DFT results

K2NiF4-type Ca$_{2}$GeO$_{4}$, +1.5% (100) biaxial strain by rigid-ion Morse (force field) → cell volume per atom 11.9 Å³/atom; vs experimental value: unstrained Ca2GeO4 (Pnma): volume 14.46 Å³/atom (295 K, diffraction)
Hf2Zr2Se7Te (Cm), +2% uniaxial strain along [001] by rVV10 → cell volume per atom 27.0 Å³/atom
NbS$_{2}$ (P4$_{2}$/mnm) by HSE06 hybrid DFT → cell volume per atom 20.1 Å³/atom
Ru4PdGa5 (P4/mmm) by HSE06 hybrid DFT → cell volume per atom 13.6 Å³/atom
Zr2Co2Li (Immm) by optB86b-vdW → cell volume per atom 15.4 Å³/atom
Ir$_{3}$RuS$_{8}$ (R-3) by DFT (PBEsol) → cell volume per atom 15.0 Å³/atom
PdAlCl$_{6}$ (P-1) by r2SCAN meta-GGA → cell volume per atom 21.0 Å³/atom
PtNiCuAl (Pmmm) by optPBE-vdW → cell volume per atom 13.1 Å³/atom
ordered MnSb$_{0.5}$As$_{0.25}$P$_{0.25}$ (P-3m1) by r2SCAN meta-GGA → cell volume per atom 17.9 Å³/atom
Mg3ZnPb2S4Se2 (P1), -1.5% biaxial strain in the (001) plane by r2SCAN meta-GGA → cell volume per atom 26.1 Å³/atom
NpPt (Cmcm), +1% (001) biaxial strain by DFT (PBEsol) → cell volume per atom 21.4 Å³/atom
MnP-type MoAs by HSE06 hybrid DFT → cell volume per atom 15.9 Å³/atom
HgAlSbSe (R3m) by DFT (PBEsol) → cell volume per atom 29.0 Å³/atom
Y$_{3}$Cu$_{3}$SeS$_{5}$ (P31m) by r2SCAN meta-GGA → cell volume per atom 20.7 Å³/atom
Ga$_{3}$PNSb (P3m1) by PBEsol+D3(BJ) → cell volume per atom 19.3 Å³/atom
Ba$_{3}$Au$_{2}$Zn$_{2}$P$_{4}$ (P-3m1), at 2 GPa by PET-OMat-S (machine-learned potential) → cell volume per atom 24.2 Å³/atom
SrO$_{2}$ (Pnma), -0.8% (001) biaxial strain by DFT (PBEsol) → cell volume per atom 17.0 Å³/atom; vs experimental value: unstrained SrO2 (I4/mmm): volume 13.76 Å³/atom (diffraction)
paramelaconite (Cu$_{4}$O$_{3}$), -0.75% [100] uniaxial strain by MACE-MPA-0 (machine-learned potential) → cell volume per atom 12.3 Å³/atom; vs experimental value: unstrained Cu4O3 (I41/amd): volume 12.09 Å³/atom (diffraction)
PdS2Br6 (P-1), at 4 GPa by optB88-vdW → cell volume per atom 24.1 Å³/atom
CsYbO$_{2}$ (R-3m) by MACE-MPA-0 (machine-learned potential) (remark: doubtful: it relaxed to a cell whose proportions differ from the given one's by over 8%) → cell volume per atom 19.3 Å³/atom
Pb$_{5}$SnZnSe$_{7}$ (R3m) by DFT (PBEsol) → cell volume per atom 26.5 Å³/atom
Ca2Lu2O5 (P4/mmm) by MACE-MPA-0 (machine-learned potential) → cell volume per atom 15.4 Å³/atom
Sr$_{2}$TeSeV$_{4}$O$_{16}$ (C2/m), at 4.5 GPa by DFT (PBEsol) → cell volume per atom 13.6 Å³/atom
Hf5Zn (P4/mmm) by MS-PBEl → cell volume per atom 20.6 Å³/atom
Mg$_{4}$GaSn$_{5}$ (P4/mmm) by PET-OMAD-S (machine-learned potential) → cell volume per atom 22.9 Å³/atom
BaSrIrO$_{4}$ (Cmcm) by DFT (PBEsol) → cell volume per atom 14.4 Å³/atom
body-centered cubic Y, at 2 GPa by rVV10 → cell volume per atom 31.2 Å³/atom; vs experimental value: Y (P63/mmc) at ambient pressure: volume 33.18 Å³/atom (diffraction)
RbScS$_{2}$ (P6$_{3}$/mmc) by MACE-MPA-0 (machine-learned potential) → cell volume per atom 24.7 Å³/atom; vs experimental value: RbScS2 (R-3m): volume 23.98 Å³/atom (293 K, diffraction)
MoVPt2Se8 (P2/m) by rVV10 → cell volume per atom 22.0 Å³/atom
BeHgGe2P4 (C2) by DFT (PBEsol) → cell volume per atom 19.6 Å³/atom
MgTlO$_{6}$Br (P312) by r2SCAN meta-GGA → cell volume per atom 11.6 Å³/atom
RbAgBr3 (I4/m), +2% uniaxial strain along [100] by DFT (PBEsol) → cell volume per atom 30.1 Å³/atom